Benchmark for Ba3NiTa2O9 (P-3m1)

### Static dielectric constant
| source | value | notes |
|---|---|---|
| revPBE+D3 | 28.4 | calculated |
| HSE06 | 26.8 | calculated |
| r2SCAN+U, with HSE06's ε∞ | 25.8 | calculated |
| PBEsol | 27 | calculated |
| LDA | 24.9 | calculated |
| PBE0 | 26.4 | calculated |
| HSE06+D3 | 23.1 | calculated |
| PBE+U | 32.6 | calculated |
| PBE+D3 | 28.1 | calculated |
| RPBE | 39.8 | calculated |
| PBE | 31.9 | calculated |
| r2SCAN, with HSE06's ε∞ | 25.4 | calculated |
| r2SCAN+D4, with HSE06's ε∞ | 24.8 | calculated |
| revPBE | 37.2 | calculated |
| measured | 23 | ceramic, at 7 GHz |

### Lattice constant c
| source | value | notes |
|---|---|---|
| PBE | 7.134 Å | calculated |
| PBEsol | 7.034 Å | calculated |
| revPBE+D3 | 7.096 Å | calculated |
| PBE+U | 7.151 Å | calculated |
| B3LYP | 7.157 Å | calculated |
| PBE0 | 7.08 Å | calculated |
| HSE06+D3 | 7.017 Å | calculated |
| BLYP | 7.224 Å | calculated |
| revPBE | 7.185 Å | calculated |
| r2SCAN0 | 7.057 Å | calculated |
| RPBE | 7.206 Å | calculated |
| HSE06 | 7.081 Å | calculated |
| LDA | 6.965 Å | calculated |
| r2SCAN | 7.083 Å | calculated |
| measured | 7.075 Å | 1:2 ordered hexagonal perovskite |

### Lattice constant a
| source | value | notes |
|---|---|---|
| r2SCAN | 5.757 Å | calculated |
| LDA | 5.657 Å | calculated |
| revPBE+D3 | 5.764 Å | calculated |
| HSE06 | 5.754 Å | calculated |
| PBE | 5.797 Å | calculated |
| BLYP | 5.87 Å | calculated |
| r2SCAN+rVV10 | 5.736 Å | calculated |
| PBEsol | 5.715 Å | calculated |
| r2SCAN+U | 5.764 Å | calculated |
| PBE0 | 5.754 Å | calculated |
| HSEsol | 5.7 Å | calculated |
| HSE06+D3 | 5.701 Å | calculated |
| r2SCAN+D3 | 5.74 Å | calculated |
| B3LYP | 5.817 Å | calculated |
| measured | 5.755 Å | diffraction |
| measured | 5.755 Å | 1:2 ordered hexagonal perovskite |

### Volume
| source | value | notes |
|---|---|---|
| HSE06 | 13.54 Å³/atom | calculated |
| PBE+U | 13.95 Å³/atom | calculated |
| revPBE | 14.15 Å³/atom | calculated |
| PBE | 13.84 Å³/atom | calculated |
| r2SCAN+U | 13.6 Å³/atom | calculated |
| PBE0 | 13.53 Å³/atom | calculated |
| r2SCAN0 | 13.4 Å³/atom | calculated |
| MACE-MPA-0 (machine-learned potential) | 14.08 Å³/atom | calculated |
| HSEsol | 13.16 Å³/atom | calculated |
| PBEsol | 13.26 Å³/atom | calculated |
| r2SCANh | 13.49 Å³/atom | calculated |
| LDA | 12.87 Å³/atom | calculated |
| r2SCAN | 13.56 Å³/atom | calculated |
| BLYP | 14.37 Å³/atom | calculated |
| measured | 13.53 Å³/atom | diffraction |

### Density
| source | value | notes |
|---|---|---|
| r2SCAN+U | 7.95 g/cm³ | calculated |
| HSE06 | 7.99 g/cm³ | calculated |
| r2SCAN | 7.97 g/cm³ | calculated |
| PBE | 7.81 g/cm³ | calculated |
| measured | 8.017 g/cm³ | 1:2 ordered hexagonal perovskite, theoretical density from lattice parameters |